We ran r2SCAN meta-GGA on Co7Pt3 (space group C2/m) and found that its total magnetic moment per atom is 1.5 μ_B/atom.
We ran r2SCAN meta-GGA on double perovskite La2CoIrO6 and found that its heat of formation is -2.4 eV atom⁻¹.
When Cu2 Ga1 Sr1 (space group R-3m) (face: (1 1 0)) is calculated with r2SCAN+rVV10, the minimum surface energy among terminations of the (110) plane is 0.87 J m-2.
We ran r2SCAN meta-GGA on B2 Nb3(211) (space group P4/mbm) and found that its surface energy γ is 3.1 J m-2.
When AlAsO4 (space group I-4) is calculated with r2SCAN+rVV10, the splitting between the lowest and next conduction bands at the conduction band minimum is 3.86 eV, the smallest separation ΔE_min to the next band for near-edge hole states is 0.00 eV, the smallest principal effective mass of holes is 11.95 m_e, the highest hole effective mass in any crystal direction is 21.19 m_e, the absolute VBM offset between spin channels is 0.00 eV and the splitting between the top two valence bands at the VBM is 0.00 eV.
We ran r2SCAN meta-GGA on Pt3 Sb1(211) (space group I4/mmm) (remark: perhaps lowered by a distortion) and found that its surface energy γ is 0.7 J m-2.
When the (100) surface of rock-salt TaC (space group Fm-3m) is calculated with r2SCAN meta-GGA, the r2SCAN-calculated hydrogen adsorption energy ΔE_H is -0.027 eV.
When Bi1 Cu1 O1 Se1 (space group P4/nmm) is calculated with HSE06 hybrid DFT, the calculated Eg (direct) is 1.32 eV and the bandgap calculated with spin–orbit coupling (SOC) is 0.76 eV. Experiment gives Bi1 Cu1 O1 Se1 (P4/nmm) a band gap of 0.8 eV (tetragonal ZrCuSiAs type, powder, 300 K, UV-Vis diffuse reflectance).
We ran r2SCAN meta-GGA on Al4 As4 Cd1 S1(11-20) (space group R3m) and found that its E_vac − E_VBM is 5.7 eV.
We ran HSE06+D3 on As2 La1 Li3 (space group P-3m1) and found that its calculated Eg (direct) is 1.21 eV, its bandgap calculated with spin–orbit coupling (SOC) is 0.62 eV, its crystallographic density Dx is 4.83 g cm⁻³ and its decomposition energy (negative if stable) is -41 meV/atom.
When Y2CuGeBi (space group P63/mmc) is calculated with r2SCAN meta-GGA, the crystallographic density Dx is 7.29 g cm⁻³, the decomposition energy (negative if stable) is 25 meV/atom, the crystal binding energy relative to isolated atoms is 4.55 eV atom⁻¹ and the DOS at the Fermi level is 0.21 per eV per atom.
When interstitial H in Zr7N8 (space group P-1) is calculated with r2SCAN meta-GGA, the net spin moment change of the simulation cell after inserting one hydrogen atom is 0.00 μ_B.
When In1 Te3 Y1 (space group R3m) is calculated with r2SCAN+rVV10, the E_exf is 23.5 meV/Å² and the exfoliation energy per unit area without the van der Waals term is 10.24 meV/Å².
When a neutral missing Y atom (VY) in Pt3 Si1 Y4 (space group P2_1/m) (Y-rich) is calculated with r2SCAN meta-GGA, the formation energy E_f is 3.5 eV.
We ran NEVPT2 on chalcopyrite CdSnP2 and found that its Co²⁺ ⁴T_1(F) absorption band energy is 0.962 eV and its d–d excitation energy to the ⁴T_1(P) state of Co(II) is 2.40 eV.
When In2 Mg3 S6 (space group C2) is calculated with r2SCAN meta-GGA, the total magnetic moment per atom is 0.0 μ_B/atom.
When Eu (space group Cmme) is calculated with r2SCAN+rVV10, the heat of formation is 0.0 eV atom⁻¹.
When ZrAsS (space group P4/nmm) is calculated with r2SCAN+rVV10, the total magnetic moment per atom is 0.0 μ_B/atom.
When Cd on B's site in chalcopyrite CuBSe2 (space group I-42d) is calculated with r2SCAN, against HSE06's band edges, the acceptor CTL w.r.t. VBM is 0.09 eV and the depth ΔE of the deepest defect level from the closer of Ec and Ev is 0.09 eV.
When Al1 Mg1 Pt2 (space group P4/mmm) is calculated with r2SCAN meta-GGA, the crystallographic density Dx is 12.24 g cm⁻³, the decomposition energy (negative if stable) is -2 meV/atom, the crystal binding energy relative to isolated atoms is 5.19 eV atom⁻¹ and the DOS at the Fermi level is 0.24 per eV per atom.
We ran r2SCAN+rVV10 on As1 Rh3 Se7 (space group R3) and found that its crystallographic density Dx is 7.32 g cm⁻³, its decomposition energy (negative if stable) is -29 meV/atom and its crystal binding energy relative to isolated atoms is 4.12 eV atom⁻¹.
We ran r2SCAN meta-GGA on Dy1 N2 Ta1(010) (space group Pnma) and found that its surface energy γ is 2.2 J m-2.
When Bi2 Pt3 Se2(010) (space group C2/m) is calculated with r2SCAN meta-GGA, the r2SCAN molecular adsorption energy of H2O is -0.25 eV.
We ran r2SCAN meta-GGA on LiPd7 (space group Fm-3m) and found that its volume per atom is 15 A^3/atom.
We ran r2SCAN meta-GGA on In2 Rh2 Th1 (space group Cmc2_1) and found that its shear modulus μ is 33 GPa and its Young's modulus is 90 GPa.
When Hf2 Mn3 Ni1(10-14) (space group R-3m) is calculated with r2SCAN meta-GGA, the surface energy γ is 2.2 J m-2.
When Be1 O3 Zn2 (space group Cmc2_1) is calculated with r2SCAN meta-GGA, the crystallographic density Dx is 5.28 g cm⁻³, the decomposition energy (negative if stable) is 21 meV/atom and the crystal binding energy relative to isolated atoms is 4.61 eV atom⁻¹.
We ran r2SCAN+rVV10 on ScTe2 (space group P-3m1) and found that its crystallographic density Dx is 5.50 g cm⁻³, its decomposition energy (negative if stable) is 160 meV/atom, its crystal binding energy relative to isolated atoms is 4.12 eV atom⁻¹ and its DOS at the Fermi level is 0.60 per eV per atom.
When Cd1 K2 Sb2 Sr1 (space group Pmc2_1) is calculated with r2SCAN meta-GGA, the heat of formation is -0.8 eV atom⁻¹.
We ran DFT (PBEsol) on Fe1 Si2 (space group Cmce) and found that its heat of formation is -0.6 eV atom⁻¹. In experiments on it, the formation enthalpy is -81.17 kJ/mol.
When C4 Hf5 Ta1 (space group C2/m) is calculated with r2SCAN meta-GGA, the shear modulus μ is 73 GPa and the Young's modulus is 196 GPa.
When a Ni interstitial defect (Ni_{i}) in Ga2 Ge1 I8 (space group C2/m) is calculated with the study of a defect in DD-RSH-CAM (with r2SCAN+rVV10's lattice and size correction), the DD-RSH-CAM depth of the defect's deepest level from the nearer band edge is 1.53 eV.